Computed values

r2SCAN run on Ge1 La2 Ni3 (11-20) surface (P-6m2), thickness t = 6.1 Å finished: D(E) averaged from about 0.2 eV below to about 0.2 eV above EF = 1.120 states/eV per atom
vdW-DF2 run on Ca1 Co1 H6 Li1, slab cut parallel to the (110) plane, thickness ≈ 9 Å, Cl substituted for the outermost H finished: net spin moment = 0.0 Bohr magnetons per atom
r2SCAN run on Pd1 S2 V1 (11-20) surface (P-6m2), thickness t = 4.6 Å finished: mean NN distance = 2.257 Å, film thickness (nucleus to nucleus) = 3.415 Å, smallest interatomic separation = 2.230 Å
GFN1-xTB (tight binding) run on Mo1 S2 Se2 Ti1 (P3m1) (remark: doubtful: it relaxed to a cell whose proportions differ from the given one's by over 8%) finished: D(E) averaged from about 0.4 eV below to about 0.4 eV above EF = 0.557 states/eV per atom
r2SCAN run on Mg3RuRh2Sn3 (P-62m) finished: cell parameter a = 7.540 Å, lattice parameter c = 3.272 Å
PET-OMat-S (machine-learned potential) run on Co1 Ga4 Rh3 (110) surface (P4/mmm), thickness t = 6.3 Å finished: γ_surf = 1.2 J/m²
HSE12s run on Ir1 V3 Zr2 (10-10) surface (P6_3/mmc), thickness t = 4.4 Å finished: D(E) averaged from about 0.2 eV below to about 0.2 eV above EF = 0.682 states/eV per atom
MACE-MPA-0 (machine-learned potential) run on Fe1 Ge1 (Pm-3m) finished: bulk modulus = 202 GPa; vs expt.: Fe1 Ge1 (cubic B20, P213): bulk modulus 147 GPa (82 K, high-pressure synchrotron powder diffraction)
HSE06 run on Ga1 In1 S2 Se1 (010) surface (Cm), thickness t = 5.7 Å finished: mean NN distance = 2.291 Å, film thickness (nucleus to nucleus) = 6.642 Å, smallest interatomic separation = 2.171 Å
vdW-DF3-opt2 run on V2MoPd (P4/mmm), (110) surface, 10.8 Å film finished: WF = 4.8 eV
r2SCAN run on MoCo2, (001) film, about 8 Å thick ({0001} on the underlying hexagonal axes), with Al for the outermost Co (remark: doubtful) finished: WF = 4.6 eV
GFN1-xTB (tight binding) run on Nb3 S4 (P6_3/m), O-on-S substitution (6-fold site), 1-in-16 replacement finished: D(E) averaged from about 0.4 eV below to about 0.4 eV above EF = 0.957 states/eV per atom